First-principles data

optB86b-vdW gives triclinic RhBi2 an atomic volume of 25.5 Å3/atom. Experimentally, RhBi2 (P21/c) has a volume of 24.14 Å³/atom (diffraction).
r2SCAN predicts that Zr2AlN (space group Cmcm) has an atomic volume of 15.9 Å3/atom.
vdW-DF3-opt2 gives Ba2Pb2As2O (space group R-3m) an atomic volume of 28.6 Å3/atom.
r2SCAN predicts that Ni5GeSb (space group Cmcm) has an atomic volume of 13.8 Å3/atom.
r2SCAN+rVV10 predicts that Bi6Mo2O15 (space group P1) has an atomic volume of 15.2 Å3/atom.
r2SCAN0 predicts that Ba7Ca8ZnO16 (space group Pm) has an atomic volume of 17.4 Å3/atom.
r2SCAN+U+rVV10 gives NaGdTi16Ge14O48 (space group P1) an atomic volume of 13.3 Å3/atom.
PBEsol gives Sc3ZrC3 (space group I4132) an atomic volume of 14.6 Å3/atom.
r2SCAN predicts that La3DyNi4 (space group P3m1) has an atomic volume of 25.2 Å3/atom.
r2SCAN predicts that Hf6Nb2C7 (space group Fm-3m) has an atomic volume of 12.8 Å3/atom.
r2SCANh predicts that trihafnium tetranitride (space group Fd-3m) has an atomic volume of 13.2 Å3/atom. As measured, Hf3N4 (I-43d) has a volume of 10.75 Å³/atom (diffraction).
r2SCAN+rVV10 predicts that ScGeTe3 (space group P21/m) has an atomic volume of 29.7 Å3/atom.